First-principles data

With MACE-MPA-0+D3(BJ) (machine-learned potential), we obtain for ordered W0.75Mo0.25Se2 [P-6m2, #187] an atomic volume of 20.5 Å³/atom. Calculations on ZrGeSi2O8 [C2/m, #12] (under an applied pressure of 8 GPa) with r2SCAN meta-GGA yield an atomic volume of 9.1 Å³/atom. With PW91, we obtain for B2 CoFe [Pm-3m] an atomic volume of 11.6 Å³/atom. Experimentally, it has a volume of 11.66 Å³/atom (diffraction). With GFN1-xTB (tight binding), we obtain for Ga4NPAs2 [I-4, #82] an atomic volume of 20.3 Å³/atom. Calculations on LiAgGa2O4 [P3m1, #156] (ε_[0001] = +1.2%, uniaxial) with PET-OMAD-S+D3(BJ) (machine-learned potential) yield an atomic volume of 11.7 Å³/atom. With PET-MAD-S 1.6 (machine-learned potential), we obtain for Pb2SnTiO6 [Pmm2] an atomic volume of 13.2 Å³/atom. Calculations on Ba3HfZrO7 [I4mm] with GGA-PBE yield an atomic volume of 16.3 Å³/atom. Calculations on Ga3PAsSb [Imm2, #44] with GGA-PBEsol yield an atomic volume of 23.6 Å³/atom. Calculations on SrCaTiSnO6 [P4mm, #99] with rigid-ion Morse (force field) yield an atomic volume of 12.5 Å³/atom. Calculations on Sc3InN4 [R-3m] (+1.5% uniaxial strain along [1-100]) with WC yield an atomic volume of 11.7 Å³/atom. With PET-OMAD-S (machine-learned potential), we obtain for Pt2Pd2GeSi3 [Pm, #6] (biaxial ε∥ = +1%, (001) plane) an atomic volume of 15.2 Å³/atom. With PW91, we obtain for In3GaAs3Bi [Amm2, #38] an atomic volume of 31.0 Å³/atom. Calculations on GeGa2S4 [R-3m] (at 2 GPa) with rev-vdW-DF2 yield an atomic volume of 18.4 Å³/atom. Calculations on Tl2TeCl6 [Fm-3m, #225] (under an applied pressure of 1 GPa) with PET-OMAD-S (machine-learned potential) yield an atomic volume of 26.5 Å³/atom. Measurements on Tl2TeCl6 (Fm-3m) at ambient pressure find a volume of 28.68 Å³/atom (diffraction). Calculations on Cu2InAlTe4 [I-4, #82] with GGA-PBEsol yield an atomic volume of 28.1 Å³/atom. Calculations on TiWTe8 [P422, #89] (biaxial ε∥ = -2.4%, (001) plane) with MACE-MPA-0 (machine-learned potential) yield an atomic volume of 28.1 Å³/atom.